Compound & Space group & System & Theory & Remark & Result & experiment \\
\hline
Cd$_{3}$Mg$_{3}$SSe$_{5}$ & #156 & - & SevenNet-l3i5+D3(BJ) (machine-learned potential) & - & elastic tensor component C$_{44}$ 12.62 GPa; Poisson's ratio (Voigt–Reuss–Hill average) 0.370; longitudinal sound velocity v$_{l}$ (polycrystalline) 4.005 km/s; transverse elastic wave velocity in the polycrystal 1.820 km/s; Debye characteristic temperature from elastic data 204.1 K & - \\
In$_{2}$AlNAs$_{2}$ & #119 & - & PET-MAD-S 1.6 (machine-learned potential) & - & elastic tensor component C$_{44}$ 45.64 GPa; Poisson's ratio (Voigt–Reuss–Hill average) 0.300; Vickers hardness (empirical model) 5.511 GPa; longitudinal sound velocity v$_{l}$ (polycrystalline) 4.893 km/s; transverse elastic wave velocity in the polycrystal 2.614 km/s; Debye characteristic temperature from elastic data 311.2 K & - \\
trigonal tellurium & #154 & - & revPBE+D3(BJ) & - & elastic tensor component C$_{44}$ 58.21 GPa; Poisson's ratio (Voigt–Reuss–Hill average) 0.220; longitudinal sound velocity v$_{l}$ (polycrystalline) 3.412 km/s; transverse elastic wave velocity in the polycrystal 2.045 km/s; Debye characteristic temperature from elastic data 213.0 K & C44 = 31.8 GPa (single crystal), Poisson's ratio = 0.33 (hexagonal), longitudinal speed of sound = 2610 m/s (hexagonal, 293 K), transverse speed of sound = 1.41 km/s (polycrystal, 98% dense, ultrasonic pulse-echo), Debye temperature = 153 K (low temperature limit) \\
CrTiNbN$_{3}$ (chromium titanium niobium nitride) & #156 & - & PET-OMat-S (machine-learned potential) & - & elastic tensor component C$_{44}$ 153.9 GPa & - \\
rock-salt niobium carbide & - & - & DFT-PBE & - & elastic tensor component C$_{44}$ 177.0 GPa; Poisson's ratio (Voigt–Reuss–Hill average) 0.217; longitudinal sound velocity v$_{l}$ (polycrystalline) 8.699 km/s; transverse elastic wave velocity in the polycrystal 5.232 km/s; Debye characteristic temperature from elastic data 769.7 K & C44 = 150 GPa (rock salt, single crystal), Poisson's ratio = 0.22 (experiment of Brown et al. 1966), Debye temperature = 740 K (NaCl type, from elastic constants) \\
Mo-Co-Pt compound Mo$_{5}$Co$_{3}$Pt$_{2}$ & #123 & - & MACE-MPA-0 (machine-learned potential) & - & elastic tensor component C$_{44}$ 140.7 GPa & - \\
Fe-Pt-Pd compound FePtPd$_{6}$ & #123 & - & MACE-MPA-0 (machine-learned potential) & - & elastic tensor component C$_{44}$ 96.65 GPa & - \\
Mg$_{3}$Zn$_{4}$O$_{7}$ (magnesium zinc oxide) & #160 & ordered R3m structure with 29% unlike-atom pairs & rigid-ion Morse (force field) & - & elastic tensor component C$_{44}$ 29.71 GPa & - \\
beta-silicon nitride & #176 & input structure in space group P63/m & SevenNet-l3i5 (machine-learned potential) & - & elastic tensor component C$_{44}$ 97.89 GPa & C44 = 108 GPa (single crystal, Brillouin scattering) \\
indium nitride & - & - & DFT-PBE & doubtful & elastic tensor component C$_{44}$ 46.86 GPa; Poisson's ratio (Voigt–Reuss–Hill average) 0.311; Vickers hardness (empirical model) 7.994 GPa; longitudinal sound velocity v$_{l}$ (polycrystalline) 5.370 km/s; transverse elastic wave velocity in the polycrystal 2.813 km/s; Debye characteristic temperature from elastic data 371.8 K & Knoop hardness = 1140 kgf/mm² (wurtzite), Debye temperature = 660 K (calorimetric, fit over narrow temperature range, heat capacity Debye fit); InN (P63mc): C44 = 55 GPa (film, grazing-incidence inelastic x-ray scattering) \\
BaCr$_{2}$Sb$_{2}$S & #123 & - & PET-OMat-S (machine-learned potential) & - & elastic tensor component C$_{44}$ 11.87 GPa & - \\
ordered RbBr$_{0.75}$Cl$_{0.25}$ & #229 & - & DFT-PBEsol & - & elastic tensor component C$_{44}$ 7.49 GPa; Poisson's ratio (Voigt–Reuss–Hill average) 0.259; longitudinal sound velocity v$_{l}$ (polycrystalline) 2.823 km/s; transverse elastic wave velocity in the polycrystal 1.611 km/s; Debye characteristic temperature from elastic data 166.5 K & - \\
MgHgSeTe & #156 & - & MACE-MPA-0 (machine-learned potential) & - & elastic tensor component C$_{44}$ 13.57 GPa; Poisson's ratio (Voigt–Reuss–Hill average) 0.327; longitudinal sound velocity v$_{l}$ (polycrystalline) 3.232 km/s; transverse elastic wave velocity in the polycrystal 1.641 km/s; Debye characteristic temperature from elastic data 171.2 K & - \\
Al$_{4}$NP$_{2}$As & #160 & - & DFT-PBE & - & elastic tensor component C$_{44}$ 40.20 GPa & - \\
A-type Lu2O3 & P-3m1 & - & MACE-MPA-0 (machine-learned potential) & - & elastic tensor component C$_{44}$ 89.21 GPa & - \\
platinum & - & - & DFT-r2SCAN & - & elastic tensor component C$_{44}$ 53.76 GPa; Poisson's ratio (Voigt–Reuss–Hill average) 0.415; longitudinal sound velocity v$_{l}$ (polycrystalline) 4.001 km/s; transverse elastic wave velocity in the polycrystal 1.521 km/s; Debye characteristic temperature from elastic data 206.8 K & C44 = 76.5 GPa (single crystal, 300 K), Poisson's ratio = 0.377 (293 K), longitudinal speed of sound = 3.96 km/s (polycrystal, 293 K), transverse speed of sound = 1730 m/s (293 K), Debye temperature = 240 K (low-temperature value) \\
Hf$_{3}$V$_{2}$CN$_{4}$ & #160 & - & PET-OMat-S (machine-learned potential) & - & elastic tensor component C$_{44}$ 154.9 GPa; Poisson's ratio (Voigt–Reuss–Hill average) 0.255; longitudinal sound velocity v$_{l}$ (polycrystalline) 6.213 km/s; transverse elastic wave velocity in the polycrystal 3.564 km/s; Debye characteristic temperature from elastic data 533.8 K & - \\
fluorite-type AuGa$_{2}$ & - & - & DFT-PBE & - & elastic tensor component C$_{44}$ 17.39 GPa; Poisson's ratio (Voigt–Reuss–Hill average) 0.398; longitudinal sound velocity v$_{l}$ (polycrystalline) 2.957 km/s; transverse elastic wave velocity in the polycrystal 1.217 km/s; Debye characteristic temperature from elastic data 150.1 K & Debye temperature = 196 K (fluorite) \\
AlNiCu & P3m1 & - & EAM (force field) & doubtful: it relaxed to a cell whose proportions differ from the given one's by over 8% & elastic tensor component C$_{44}$ 20.79 GPa; Poisson's ratio (Voigt–Reuss–Hill average) 0.336; longitudinal sound velocity v$_{l}$ (polycrystalline) 3.980 km/s; transverse elastic wave velocity in the polycrystal 1.978 km/s; Debye characteristic temperature from elastic data 280.3 K & - \\
phosphorus pentafluoride & #87 & - & PET-OMat-S+D3(BJ) (machine-learned potential) & - & elastic tensor component C$_{44}$ 14.44 GPa; Poisson's ratio (Voigt–Reuss–Hill average) 0.237 & - \\
rock-salt indium phosphide & - & - & DFT-PBEsol & - & elastic tensor component C$_{44}$ 29.48 GPa; Poisson's ratio (Voigt–Reuss–Hill average) 0.294; longitudinal sound velocity v$_{l}$ (polycrystalline) 4.851 km/s; transverse elastic wave velocity in the polycrystal 2.619 km/s; Debye characteristic temperature from elastic data 319.1 K & InP (F-43m): Poisson's ratio = 0.292 (isotropic average of measured elastic constants), longitudinal speed of sound = 5.13 km/s, transverse speed of sound = 3.08 km/s, Debye temperature = 322 K (referred to 0 K) \\
PtNi$_{3}$Si$_{2}$ (platinum nickel silicide) & #164 & - & SevenNet-0 (machine-learned potential) & - & elastic tensor component C$_{44}$ 26.91 GPa & - \\
Al-Ru compound Al$_{2}$Ru & #225 & - & DFT-PBEsol & - & elastic tensor component C$_{44}$ 41.28 GPa; Poisson's ratio (Voigt–Reuss–Hill average) 0.358; longitudinal sound velocity v$_{l}$ (polycrystalline) 6.037 km/s; transverse elastic wave velocity in the polycrystal 2.837 km/s; Debye characteristic temperature from elastic data 373.9 K & Al2Ru (orthorhombic TiSi2 type, Fddd): Debye temperature = 520 K (ceramic, from elastic constants, ultrasonic pulse echo) \\
Cd2SeTe & P-4m2 & - & PET-OMAD-S (machine-learned potential) & - & elastic tensor component C$_{44}$ 18.96 GPa; Poisson's ratio (Voigt–Reuss–Hill average) 0.362; longitudinal sound velocity v$_{l}$ (polycrystalline) 3.312 km/s; transverse elastic wave velocity in the polycrystal 1.539 km/s; Debye characteristic temperature from elastic data 164.0 K & - \\